Bulk modulus: theory against experiment

Ca2Mn3O8 (C2/m)
- calculated, DFT-r2SCAN: 147 GPa
- calculated, r²SCAN+U+rVV10: 148 GPa
- calculated, r²SCAN+U: 144 GPa
- measured: 130 GPa (monoclinic layered, 120 K, high-pressure neutron powder diffraction)

BeAlSiO4(OH) (P21/c)
- calculated, DFT-PBEsol: 147 GPa
- calculated, PET-OMat, Reuss's bound at 300 K, on a structure that the potential relaxed and DFT didn't: 137 GPa
- calculated, DFT-r2SCAN: 158 GPa
- calculated, r²SCAN+D3: 159 GPa
- calculated, DFT (LDA): 156 GPa
- calculated, PBE0: 157 GPa
- calculated, DFT-HSE06: 157 GPa
- calculated, DFT-PBE: 143 GPa
- measured: 159 GPa (euclase, single crystal, isothermal, pressure derivative assumed 4, static compression)

szomolnokite (FeSO4·H2O) (C2/c)
- calculated, rVV10, Reuss's bound, as under hydrostatic pressure: 50.1 GPa
- calculated, PBE0: 48.1 GPa
- calculated, DFT-HSE06: 47.9 GPa
- calculated, DFT-PBE: 45.1 GPa
- calculated, DFT-PBEsol: 52 GPa
- calculated, DFT-r2SCAN: 50.8 GPa
- calculated, DFT (LDA): 66.4 GPa
- calculated, r²SCAN+D4, Reuss's bound, as under hydrostatic pressure: 50.9 GPa
- measured: 45 GPa (high-pressure diffraction)

β-HfB2O5
- calculated, PBE+D3: 225 GPa
- calculated, DFT-HSE06: 240 GPa
- calculated, DFT-PBEsol: 232 GPa
- calculated, r²SCAN+rVV10: 245 GPa
- calculated, optB88-vdW: 230 GPa
- calculated, RPBE: 204 GPa
- calculated, PBE0: 241 GPa
- calculated, DFT-PBE: 218 GPa
- measured: 223 GPa (single crystal, synchrotron single-crystal X-ray diffraction in a diamond anvil cell)

AgReO4 (I41/a)
- calculated, r²SCAN+rVV10: 56 GPa
- calculated, DFT-r2SCAN: 48 GPa
- calculated, DFT-PBE: 29.03 GPa
- calculated, DFT-PBEsol: 48.65 GPa
- calculated, SevenNet-l3i5 (machine-learned potential): 25.31 GPa
- measured: 31 GPa

B1 YS
- calculated, DFT-r2SCAN: 100 GPa
- calculated, DFT-PBE: 94.6 GPa
- calculated, MACE-MPA-0 (machine-learned potential): 89.8 GPa
- calculated, DFT (LDA): 111.3 GPa
- calculated, r²SCAN+rVV10: 103 GPa
- calculated, DFT-HSE06: 101 GPa
- calculated, MS2: 101 GPa
- calculated, PET-OMat-S (machine-learned potential): 92.35 GPa
- measured: 93 GPa

BaFe2Al9 (P6/mmm)
- calculated, DFT-r2SCAN: 79 GPa
- measured: 75 GPa (295 K, synchrotron powder XRD to 7 GPa)

Cd(OH)2 (P-3m1)
- calculated, r²SCAN+rVV10: 56 GPa
- calculated, SevenNet-0+D3(BJ) (machine-learned potential): 48.41 GPa
- calculated, r²SCAN+D4: 53 GPa
- calculated, PBE+D3(BJ): 47.58 GPa
- calculated, vdW-DF-C09: 61.93 GPa
- calculated, DFT (LDA): 65.02 GPa
- calculated, rev-vdW-DF2: 48.21 GPa
- measured: 37.6 GPa (powder, 300 K, X-ray diffraction in a diamond anvil cell)

rock-salt CaSe (Fm-3m)
- calculated, optB86b-vdW: 51.9 GPa
- calculated, DFT-HSE06: 50.3 GPa
- calculated, DFT-r2SCAN: 52 GPa
- calculated, DFT-PBEsol: 52.17 GPa
- calculated, DFT-PBE: 47.9 GPa
- calculated, PBE0: 50.5 GPa
- calculated, revPBE+D3: 53 GPa
- calculated, DFT (LDA): 57.3 GPa
- measured: 51 GPa (equation of state)

body-centered cubic Mo
- calculated, DFT-r2SCAN: 273.1 GPa
- calculated, EAM (force field): 261.2 GPa
- calculated, PBEsol, Reuss's bound at 300 K, on the crystal relaxed again in that: 274 GPa
- calculated, DFT-HSE06: 289.4 GPa
- calculated, r²SCAN, Reuss's bound at 300 K: 267 GPa
- calculated, DFT (LDA): 292.7 GPa
- calculated, DFT-PBEsol: 280.3 GPa
- calculated, PET-MAD, Reuss's bound at 300 K, on a structure that the potential relaxed and DFT didn't: 176 GPa
- measured: 261 GPa (293 K)
- measured: 273 GPa (bcc)
- measured: 271 GPa

Mg2Pb (Fm-3m)
- calculated, DFT-PBEsol: 38.9 GPa
- calculated, DFT-PBE: 33.4 GPa
- calculated, DFT-HSE06: 41.6 GPa
- calculated, OFR2: 40.6 GPa
- calculated, SevenNet-0 (machine-learned potential): 32.38 GPa
- calculated, DFT-r2SCAN: 42 GPa
- calculated, DFT (LDA): 42.4 GPa
- calculated, PBE0: 42.3 GPa
- measured: 38.6 GPa (Voigt average from measured stiffnesses)

CaN2 (I4/mmm)
- calculated, DFT-r2SCAN: 87 GPa
- calculated, DFT-PBEsol: 92.2 GPa
- measured: 89 GPa (298 K, synchrotron powder XRD in a diamond-anvil cell)